* Mg3HgS2Te2 (space group P3m1): hybrid DFT (HSE06) volume per atom 28.4 Å³/atom
* Ti2W2N3 (space group I4/mmm, no. 139): hybrid DFT (HSE06) elastic constant C33 790.5 GPa, elastic constant C44 154.8 GPa, VRH Poisson's ratio 0.247, aggregate compressional wave velocity V_P 7.397 km s⁻¹, aggregate shear-wave velocity V_S 4.287 km s⁻¹, Debye temperature Θ_D from the average sound velocity 646.8 K
* Sc4Se5S (space group Pm, no. 6): DFT (PBEsol) (remark: doubtful) average ε_∞ 9.344, static refractive index n(0) averaged over directions 3.057
* CsRbBi2F8 (space group C2, no. 5): DFT (PBEsol) enthalpy of formation -2.57 eV per atom
* ScAuZnAl (space group F-43m, no. 216): PET-OMAD-S (machine-learned potential) aggregate compressional wave velocity V_P 4.108 km s⁻¹, aggregate shear-wave velocity V_S 1.834 km s⁻¹, Debye temperature Θ_D from the average sound velocity 241.8 K
* InGaO2 (space group R-3m): N12 volume per atom 12.6 Å³/atom
* Cu3Au-type AuAg3: EAM (force field) volume per atom 16.8 Å³/atom
* half-Heusler TiIrSb (space group F-43m, no. 216): WC elastic constant C44 70.95 GPa, VRH Poisson's ratio 0.330, aggregate compressional wave velocity V_P 4.962 km s⁻¹, aggregate shear-wave velocity V_S 2.500 km s⁻¹, Debye temperature Θ_D from the average sound velocity 312.3 K
* NaLi2Ag3C6 (space group R32, no. 155): DFT (LDA) enthalpy of formation 0.52 eV per atom
* Tl3TeBr (space group C2/m), +3% biaxial strain in the (100) plane: DFT (r2SCAN) volume per atom 37.5 Å³/atom
* V2Mn (space group I4/mmm, no. 139), -1% isotropic strain within the (110) plane: DFT (LDA) N(E) within ~0.2 eV of E_F 0.466 states/eV per atom, average electron speed at the Fermi level 5.573 10⁵ m/s, E_strained − E_unstrained 2.784 meV atom⁻¹, mean in-plane stress (negative in compression) -4.033 GPa
* Sr2PtO4 (space group Imma, no. 74): hybrid DFT (HSE06) calculated minimum direct energy gap 2.775 eV
* MoCl6 (space group R-3), at 8 GPa: DFT (LDA) (remark: without LO-TO splitting) maximum zone-center phonon frequency (no LO-TO splitting) 432 cm-1
* InNbO4 (space group I41md, no. 109): DFT (r2SCAN) frequency of the lowest Γ-point optical mode (negative values denote imaginary frequencies) 26.38 cm-1
* RuPt3 (space group Pmmm): DFT (PBEsol) Debye temperature Θ_D from the average sound velocity 346.4 K
* LuScCu2O2S2 (space group P4mm, no. 99): DFT (r2SCAN) frequency of the lowest Γ-point optical mode (negative values denote imaginary frequencies) 32.86 cm-1
* wolframite NiWO4, +1.5% isotropic strain within the (010) plane: DFT (r2SCAN) (remark: not the ground state) volume per atom 10.8 Å³/atom; vs experimental value: unstrained NiWO4 (P2/c): volume 10.65 Å³/atom (diffraction)
* AgHgBiF6 (space group P3, no. 143): DFT (r2SCAN) frequency of the lowest Γ-point optical mode (negative values denote imaginary frequencies) 19.76 cm-1, average ε_∞ 3.581, static refractive index n(0) averaged over directions 1.892
* BeHg3S4 (space group I-42m), +1% biaxial strain in the (001) plane, other dimensions held: GW (G₀W₀@r2SCAN) calculated band-gap energy 1.27 eV
* La2NiAg (space group R3m): DFT (PBEsol) frequency of the lowest Γ-point optical mode (negative values denote imaginary frequencies) 64.14 cm-1
* CaMg2Zn3 (space group P4/mmm, no. 123): DFT (PBEsol) (remark: without LO-TO splitting) maximum zone-center phonon frequency (no LO-TO splitting) 244 cm-1
* HfTi5W2Zn4 (space group I4/mmm, no. 139): DFT (r2SCAN) frequency of the lowest Γ-point optical mode (negative values denote imaginary frequencies) 76.37 cm-1
* TaNbV2N4 (space group Pmm2, no. 25): PBEsol+DMFT largest paramagnetic-state d-shell local moment at long times 0.051 μ_B, highest instantaneous on-site magnetic moment of the d electrons 1.669 μ_B, mass enhancement m*/m 1.205
* CuC2N3 (space group Cmcm, no. 63): PET-OMAD-S+D3(BJ) (machine-learned potential) enthalpy of formation 0.33 eV per atom
* RuCu3Al2 (space group Cmmm, no. 65): DFT (PBEsol) enthalpy of formation -0.22 eV per atom
* LiAgZnBr4 (space group I-4): DFT (PBEsol) elastic constant C44 7.66 GPa, maximum zone-centre phonon frequency ω_max of the modelled cell 297.9 cm-1, mixing energy relative to Ag2ZnBr4 and Li2ZnBr4 in the I-4 structure 0.485 meV atom⁻¹, VRH Poisson's ratio 0.329, aggregate compressional wave velocity V_P 2.307 km s⁻¹, aggregate shear-wave velocity V_S 1.164 km s⁻¹
* HfNbPd4 (space group Pmmm, no. 47): hybrid DFT (HSE06) calculated band-gap energy 0.00 eV
* AlGa2PAs2 (space group I-4m2, no. 119), under uniaxial strain of +2% in the [100] direction: BLYP calculated minimum direct energy gap 1.094 eV
* Ba2ZnO3 (space group Immm): DFT (PBEsol) (remark: without LO-TO splitting) maximum zone-center phonon frequency (no LO-TO splitting) 418 cm-1
* VGaFe2 (space group P4/mmm): DFT (PBEsol) Debye temperature Θ_D from the average sound velocity 569.4 K
* Ca2In2I3Cl3 (space group Cm, no. 8): DFT (r2SCAN) calculated band-gap energy 3.17 eV
* Li2O (space group Pnma, no. 62), +1.2% isotropic strain within the (001) plane: DFT (r2SCAN) E_strained − E_unstrained 1.284 meV atom⁻¹, mean in-plane stress (negative in compression) 2.215 GPa